Compound; Space group; System; Theory; Calculated smallest valence-to-conduction band gap at the same k-point [eV]; observed
beta-cristobalite silicon(IV) oxide; I4̄2d, tetragonal; under biaxial strain of -4.5% in the (110) plane, other dimensions fixed; HSE06@PBE; 8.095; unstrained SiO2 (P42/mnm): optical gap = 8.75 eV (single crystal, 290 K, optical absorption threshold)